Calculated properties

formula, space group, experiment, method, atomic volume [Å^3/atom]
orthorhombic iridium zinc antimonide Ir2Zn2Sb, "Pcca, #54", -, DFT (r2SCAN), 16.4
cubic scandium ruthenium silicide ScRu8Si7, "Pm-3m, #221", -, revTPSS, 12.6
FeCo2Pt3, Cmmm, -, DFT (r2SCAN), 13.6
rhombohedral Mo6ThSe3S5, "R3, #146", -, r2SCAN+rVV10, 19.1
V8FeNi7Cu8, Pm, -, DFT (r2SCAN), 11.6
orthorhombic silver copper tungsten telluride AgCuWTe4, "I222, #23", -, r2SCAN+rVV10, 29.5
ZnGeP2, I-4, ZnGeP2 (I-42d): volume = 20.05 Å³/atom (diffraction), DFT (r2SCAN), 19.9
monoclinic copper aluminum oxide Cu7Al2O10, "C2/m, #12", -, DFT (PBEsol), 10.3
Rh4Ge3Sb6Se3, R-3, -, r2SCAN+rVV10, 22.5
cubic ZrFeSn intermetallic, "F-43m, #216", -, DFT (r2SCAN), 20.6
hexagonal BaKB3O6, "P6_322, #182", -, DFT (r2SCAN), 13.6
BaNb2O6, Fddd, BaNb2O6 (P21/c): volume = 13.86 Å³/atom (diffraction), hybrid DFT (HSE06), 15.2